{"formula": "Ti4TaRu3Al2", "sg": "P4mm", "xc": "PBEsol", "cell volume per atom [Å³/atom]": 15.0}
{"formula": "ordered Mg0.5Cd0.5S", "sg": "P-4m2", "xc": "PET-OMat-S+D3(BJ) (machine-learned potential)", "cell volume per atom [Å³/atom]": 23.7}
{"formula": "GdAuSTe", "sg": "R-3m", "xc": "r2SCAN+D3(BJ)", "cell volume per atom [Å³/atom]": 26.7}
{"formula": "InGa2BN4", "sg": "Pm", "xc": "r2SCAN", "cell volume per atom [Å³/atom]": 10.9}
{"formula": "SnGeSi4", "sg": "P3m1", "case": "uniaxial [0001] strain of +1.6%", "xc": "LDA", "cell volume per atom [Å³/atom]": 22.1}
{"formula": "kesterite Cu2ZnGeS4", "sg": "I-4", "case": "+1% biaxial strain in the (100) plane", "xc": "PET-OMAD-S+D3(BJ) (machine-learned potential)", "cell volume per atom [Å³/atom]": 17.7}
{"formula": "Cu2ZnGeTe4", "sg": "I-4", "case": "+0.5% biaxial strain in the (110) plane", "xc": "r2SCAN", "cell volume per atom [Å³/atom]": 27.4}
{"formula": "Sc4SbS4", "sg": "I4/m", "xc": "TM", "cell volume per atom [Å³/atom]": 20.9}
{"formula": "Nb5VMo2", "sg": "C2", "case": "-1.5% uniaxial strain along [100]", "xc": "PET-OMat-S (machine-learned potential)", "cell volume per atom [Å³/atom]": 17.0}
{"formula": "YCu5Te", "sg": "P4/mmm", "xc": "WC", "cell volume per atom [Å³/atom]": 17.1}
{"formula": "Bi3SbSSeTe4", "sg": "Cm", "xc": "r2SCAN+D3(BJ)", "cell volume per atom [Å³/atom]": 31.8}
{"formula": "Zn4SSeTe2", "sg": "I-42m", "xc": "PBEsol", "cell volume per atom [Å³/atom]": 24.2}
{"formula": "Mg2SSe", "sg": "P-4m2", "case": "+0.5% biaxial strain in the (100) plane", "xc": "PBEsol", "cell volume per atom [Å³/atom]": 24.4}
{"formula": "YAlF6", "sg": "Fm-3m", "case": "biaxially strained by -3% in the (001) plane", "xc": "revTPSS", "cell volume per atom [Å³/atom]": 15.1}
{"formula": "Cs2Al2N2S", "sg": "C2/m", "xc": "PET-OMAD-S (machine-learned potential)", "cell volume per atom [Å³/atom]": 20.2}
{"formula": "titanium digermanide (TiGe2)", "sg": "P6222", "xc": "PET-MAD-S 1.6 (machine-learned potential)", "cell volume per atom [Å³/atom]": 15.8, "lab value": "TiGe2 (Fddd): volume = 15.97 Å³/atom (diffraction)"}